Calculated properties

formula & symmetry & system & theory & remark & result & measured \\
\hline
CrP & P63/mmc & - & GGA-PBE & - & V/N 12.3 A^3/atom & CrP (Pnma): volume = 12.47 Å³/atom (diffraction) \\
V2WHfSi4 & Pm & - & LDA & - & calculated electronic band gap 0.00 eV & - \\
Al3NPAs & P3m1 & +1% biaxial strain in the (0001) plane & GGA-PBEsol & - & V/N 17.9 A^3/atom & - \\
BaIrO3 & Pm-3m & - & GGA-PBEsol & doubtful & net spin moment 0.00 μ_B/atom & BaIrO3 (C2/m): net moment = 0.006 μB/atom (a weak ferromagnet's, saturated only at 20 T, at 5 K) \\
Ge5Si3C2 & R3m & +3% biaxial strain in (0001), no Poisson relaxation & GGA-PBEsol & - & electronic DOS in a window of about ±0.2 eV centered on the Fermi energy 0.101 states/eV per atom; average in-plane stress (σ_xx + σ_yy)/2 (tensile > 0) 5.307 GPa & - \\
fcc Ni & - & - & LDA & - & electronic DOS in a window of about ±0.2 eV centered on the Fermi energy 1.607 states/eV per atom; ⟨v_F⟩ 2.929 10⁵ m/s; spin polarization near the Fermi level -78.53 %; G_H 114.1 GPa; Young's modulus (Voigt–Reuss–Hill average) 298.0 GPa; c11 349.2 GPa & shear modulus = 76 GPa (fcc), Young's modulus = 214 GPa (293 K), C11 = 248.1 GPa (single crystal, 300 K) \\
Ru3IrO8 & P2/m & - & MACE-MPA-0 (machine-learned potential) & - & G_H 77.42 GPa; Young's modulus (Voigt–Reuss–Hill average) 209.5 GPa & - \\
Ni2PdTiGe4 & Pm & - & GGA-PBEsol & - & avg. NN distance at the Ti site (6 neighbors) 2.557 Å & - \\
AlTaN2O & C2/m & +1.6% biaxial strain in the (001) plane & GGA-PBEsol & - & calculated lowest direct band-gap energy E_dir 1.389 eV & - \\
GeMoS4 & Imma & - & PET-MAD-S 1.6 (machine-learned potential) & - & lowest zone-centre optic mode frequency (negative when imaginary) -80.92 cm⁻¹ & - \\
HgCd7Se8 & P3m1 & - & GGA-PBEsol & - & V/N 28.3 A^3/atom & - \\
Sn6W6Lu & P6/mmm & - & PET-OMat-S (machine-learned potential) & without LO-TO splitting & ω_max(Γ) 224 cm⁻¹ & - \\
Ti2CaBaO6 & Amm2 & -1.5% biaxial strain in (001), no Poisson relaxation & LDA & - & hole effective mass (harmonic mean over directions) 1.263 m0 & - \\
CoCs2S2 & Ibam & - & GGA-PBE & - & E_form -0.78 eV per atom & - \\
WTiYbO6 & P4mm & - & GGA-PBE & doubtful: it includes the strain energy of another functional's geometry & E_form -2.68 eV per atom & - \\
BaCaTiO4 & I4mm & - & rigid-ion Morse (force field) & - & c44 26.30 GPa; Poisson's ratio (Hill) 0.317; longitudinal acoustic velocity (polycrystalline average) 5.808 km/s; polycrystalline transverse sound velocity 3.005 km/s; Debye temperature from elastic constants 415.9 K & - \\